According to DD-r²SCANH with spin-orbit coupling, Li4Cu2Se3 in I4/mmm has a computed energy gap of 2.9 eV. According to DFT (r2SCAN), LiMn3O6 in Cm has a computed energy gap of 0.9 eV. According to hybrid DFT (HSE06), Ba2ThHfO6 in I4/m has a computed energy gap of 5.7 eV. At the hybrid DFT (HSE06) level, 2H-WSe2 shows a computed energy gap of 1.4 eV. Experiment gives it a band gap of 1.2 eV (2H).